formula & space group & system & theory & remark & V/N [A^3/atom] & lab value \\
\hline
trigonal CdZnO2 & P3m1, no. 156 & - & GGA-PBEsol & - & 13.9 & - \\
Hg2TeS & Cm & - & PET-OMat-S (machine-learned potential) & - & 31.6 & - \\
cubic Hf3N4 & I-43d, no. 220 & - & GGA-PBE & - & 15.7 & - \\
orthorhombic InGa2AlP4 & Amm2, no. 38 & -1% biaxial strain parallel to (100) & MACE-MPA-0 (machine-learned potential) & - & 22.0 & - \\
hexagonal La5Sn3 & P6_3/mcm, no. 193 & - & MACE-MPA-0 (machine-learned potential) & - & 33.9 & - \\
BaSrTi2O6 & P4/mmm & at 6 GPa & PET-MAD-S 1.6 (machine-learned potential) & - & 11.9 & - \\
B2 ScCd & - & - & DFT-LDA & - & 20.2 & - \\
monoclinic WTiNb2O8 & Pm, no. 6 & +0.5% uniaxial deformation along [001] & GGA-PBEsol & - & 11.2 & - \\
TiZrN2 & P4/mmm & at 2 GPa & PET-MAD-S 1.6 (machine-learned potential) & - & 10.9 & - \\
monoclinic Pb2SeTe & C2/m, no. 12 & ordered variant in R-3m & GGA-PBEsol & - & 30.8 & - \\
body-centered cubic K & - & - & DFT-LDA & - & 64.0 & volume 71.77 Å³/atom (66 K, diffraction) \\
trigonal Hf2TiSe6 & P-3m1, no. 164 & - & rev-vdW-DF2 & - & 23.7 & - \\
cubic TlIn & Fd-3m, no. 227 & - & GGA-PBE & - & 28.9 & - \\
tetragonal TaAs & I4_1md, no. 109 & -1.5% biaxial strain parallel to (110) & GGA-PBEsol & - & 16.7 & - \\
chalcopyrite CuInSe2 & - & under 1 GPa & SevenNet-l3i5 (machine-learned potential) & - & 25.0 & CuInSe2 (I-42d) at ambient pressure: volume 24.26 Å³/atom (diffraction) \\
rhombohedral Mg3ZnO4 & R-3m, no. 166 & - & optB88-vdW & - & 9.8 & - \\
monoclinic La3LuO6 & Pm, no. 6 & - & GGA-PBE & - & 16.0 & - \\
rhombohedral Zn7S4Se3 & R3m, no. 160 & - & GGA-PBEsol & - & 20.6 & - \\
WTi4C5 & R-3m & +3% biaxial strain in the (10-10) plane & GFN1-xTB (tight binding) & - & 9.9 & - \\
tetragonal Na2Si2O5 & P4/mmm, no. 123 & -0.5% biaxial strain parallel to (100) & GGA-PBE & - & 9.9 & unstrained Na2Si2O5 (P21/c): volume 13.09 Å³/atom (diffraction) \\
cubic SrZrO3 & Pm-3m, no. 221 & under 7.5 GPa & rigid-ion Morse (force field) & - & 13.9 & SrZrO3 (Pnma) at ambient pressure: volume 13.79 Å³/atom (diffraction) \\
MoSi2-type Au2Al & - & under 4 GPa & EAM (force field) & - & 16.8 & - \\
hexagonal NbTiN2 & P-6m2, no. 187 & - & PET-OMat-S (machine-learned potential) & - & 10.5 & - \\
orthorhombic PdMnS2 & Pmm2, no. 25 & - & PET-OMat-S (machine-learned potential) & not the ground state & 19.3 & - \\
NaGaTe2 & I4/mcm & - & MACE-MPA-0 (machine-learned potential) & - & 29.7 & - \\
rutile WO2 & - & under 2.5 GPa & rVV10 & - & 11.4 & WO2 (P21/c) at ambient pressure: volume 11.09 Å³/atom (diffraction) \\
monoclinic In4AlGa3N7Sb & Pm, no. 6 & - & GGA-PBE & - & 15.4 & - \\
orthorhombic KAlRu2O6 & Imm2, no. 44 & -1% biaxial strain parallel to (001) & GGA-PBEsol & - & 10.5 & - \\
rhombohedral KNaCl2 & R-3m, no. 166 & - & PET-OMAD-S (machine-learned potential) & - & 26.0 & - \\
Hg3Cd3STe5 & Pmmm & - & SevenNet-l3i5 (machine-learned potential) & - & 27.9 & - \\
trigonal InGaAl2N4 & P3m1, no. 156 & - & MACE-MPA-0 (machine-learned potential) & - & 12.1 & - \\
roquesite (CuInS2) & - & - & GGA-PBEsol & - & 20.8 & volume 21.20 Å³/atom (diffraction) \\